Computed values

zirconium(III) nitride in P6₃/mmc was studied in rev-vdW-DF2 (remark: without LO-TO splitting), where its highest Γ-point phonon frequency equals 630 cm^-1.
Within MACE-MPA-0 (machine-learned potential), NbMo in Pm-3m (remark: without LO-TO splitting) is found to have a highest Γ-point phonon frequency of 226 cm^-1.
dicesium tin hexaiodide double perovskite (+0.5% isotropic strain within the (110) plane) was studied in MACE-MPA-0 (machine-learned potential) (remark: without LO-TO splitting), where its highest Γ-point phonon frequency equals 148 cm^-1.
Within PET-OMAD-S (machine-learned potential), Sc₅Al₂N₇ in C2/m (remark: without LO-TO splitting) is found to have a highest Γ-point phonon frequency of 700 cm^-1.
Within MACE-MPA-0+D3(BJ) (machine-learned potential), Cd₂AsBr in P3m1 (-0.5% isotropic strain within the (0001) plane) (remark: without LO-TO splitting) is found to have a highest Γ-point phonon frequency of 217 cm^-1.
Sb₂SSeTe in R3m (-0.75% isotropic strain within the (0001) plane) was studied in MACE-MPA-0+D3(BJ) (machine-learned potential) (remark: without LO-TO splitting), where its highest Γ-point phonon frequency equals 240 cm^-1.
GeSi2 in C2/m (-1.5% biaxial strain in the (001) plane) was studied in GFN1-xTB (tight binding) (remark: without LO-TO splitting), where its highest Γ-point phonon frequency equals 454 cm^-1.
rock-salt vanadium(IV) carbide in Fm-3m was studied in optB86b-vdW (remark: without LO-TO splitting), where its highest Γ-point phonon frequency equals 556 cm^-1.
ZnO in F-43m (-1.5% biaxial strain in the (110) plane) was studied in WC (remark: without LO-TO splitting), where its highest Γ-point phonon frequency equals 402 cm^-1. When unstrained ZnO (P63mc) is measured, the highest zone-centre phonon is 551.7 cm⁻¹ (single crystal, 10 K, inelastic neutron scattering).
Within PBE+D3(BJ), ordered WS₁.₅Se₀.₅ in Pmm2 (+2% uniaxial deformation along [001], cell otherwise fixed) (remark: without LO-TO splitting) is found to have a highest Γ-point phonon frequency of 424 cm^-1.
Mg3ZnSe4 in P4/mmm was studied in DFT (LDA) (remark: without LO-TO splitting), where its highest Γ-point phonon frequency equals 250 cm^-1.
Within DFT-PBEsol, Ga₇BP₈ in Pm (in the Ga₇BAs₈ lattice) (remark: without LO-TO splitting) is found to have a highest Γ-point phonon frequency of 531 cm^-1.
hexagonal diamond elemental silicon (+2.4% isotropic strain within the (0001) plane) was studied in DFT-PBEsol (remark: without LO-TO splitting), where its highest Γ-point phonon frequency equals 491 cm^-1. Experimentally, unstrained Si (4-layer polytype, P63/mmc) has a highest zone-centre phonon of 516 cm⁻¹ (powder, Raman at room temperature).
Ge₁₅C in Amm2 was studied in GFN1-xTB (tight binding) (remark: without LO-TO splitting), where its highest Γ-point phonon frequency equals 428 cm^-1.
Within DFT-PBEsol, YScInN₃ in P3m1 (-0.8% isotropic strain within the (10-10) plane) (remark: without LO-TO splitting) is found to have a highest Γ-point phonon frequency of 594 cm^-1.
Within MACE-MPA-0 (machine-learned potential), YAlBN3 in P3m1 (remark: without LO-TO splitting) is found to have a highest Γ-point phonon frequency of 1093 cm^-1.
PdNiSi₂ in P4mm was studied in DFT-PBEsol (remark: without LO-TO splitting), where its highest Γ-point phonon frequency equals 391 cm^-1.
Within DFT-PBEsol, PbFCl-type yttrium oxide chloride (+3% isotropic strain within the (001) plane) (remark: without LO-TO splitting) is found to have a highest Γ-point phonon frequency of 484 cm^-1.
Nb₆BiSb in Pm-3 was studied in DFT-PBEsol (remark: without LO-TO splitting), where its highest Γ-point phonon frequency equals 239 cm^-1.
Within DFT-PBE, GeTiO3 in Pm-3m (remark: without LO-TO splitting) is found to have a highest Γ-point phonon frequency of 546 cm^-1.
Within DFT-PBEsol, TiGe in F-43m (remark: without LO-TO splitting) is found to have a highest Γ-point phonon frequency of 253 cm^-1.
Within DFT-r2SCAN, an atomically thin sheet of aluminium nitride (remark: doubtful; without LO-TO splitting) is found to have a highest Γ-point phonon frequency of 892 cm^-1.
Within DFT-r2SCAN, strontium pernitride in I4/mmm (remark: without LO-TO splitting) is found to have a highest Γ-point phonon frequency of 1583 cm^-1.
NiAs-type platinum monobismuthide in P6₃/mmc was studied in DFT-PBE (remark: without LO-TO splitting), where its highest Γ-point phonon frequency equals 159 cm^-1.